Calculated properties

r2SCAN + SOC predicts that Se8SnV4 in F-43m has a m_orb(V) for M ∥ a of -0.024 μ_B.
r2SCAN + SOC predicts that N3WY in Pmc2_1 has a spin-orbit-induced spin splitting in the valence band of 0.00 meV, a valence-band spin-splitting coefficient α of 0.06 eV Å and a CB spin splitting of 400 meV.
DFT-r2SCAN gives Cd2Cs3F9K in P-3m1 a logarithmic volume derivative of the magnetic moment of 0.08 and a bulk modulus of 43.7 GPa.
r2SCAN+rVV10 gives ClCs6F3H2 in C2/m a mean atoms-in-molecules (AIM) basin volume for Cs of 38.4 Å3, a mean atoms-in-molecules (AIM) basin volume for H of 21.1 Å3, a mean atoms-in-molecules (AIM) basin volume for Cl of 35.5 Å3 and a mean atoms-in-molecules (AIM) basin volume for F of 18.4 Å3.
r2SCAN+rVV10 gives TlZnSnCl5 in C2/c a band center ε_5s − E_VBM of occupied Sn states of -4.61 eV, a per-atom electron population of the occupied Sn(5p) states of 1.3, a per-atom electron population of the occupied Cl(3p) states of 5.5 and a band center ε_3p − E_VBM of occupied Cl states of -2.81 eV.
DFT-r2SCAN gives K4N8Pa3Ta in R-3m a volume per atom of 16.8 Å3/atom.
DFT-r2SCAN gives GaO6PaSn in P-31c a formation energy per atom of -2.65 eV per atom.
DFT-r2SCAN gives GePd3Sb4Sr2 in P-4m2 a mean Bader charge on strontium atoms of 1.45 e, a mean Bader charge on palladium atoms of -0.70 e, a mean Bader charge on germanium atoms of -0.20 e and a mean Bader charge on antimony atoms of -0.15 e.
DFT-r2SCAN predicts that RbF in Pm-3m has a volume per atom of 19.2 Å3/atom. As measured, RbF (Fm-3m) has a volume of 22.43 Å³/atom (diffraction).
r2SCAN+rVV10 predicts that Pd2Se6Te in P-31m has a density of states at the Fermi level with spin-orbit coupling of 0.41 per eV per atom.
DFT-r2SCAN gives Ca3CuIn3Si2 in P-62m an absorptive part ε2 of the interband dielectric function averaged from 800 to 2500 nm of 25.
DFT-r2SCAN predicts that Rh2Y2Zr in Immm has a formation energy per atom of -0.72 eV per atom.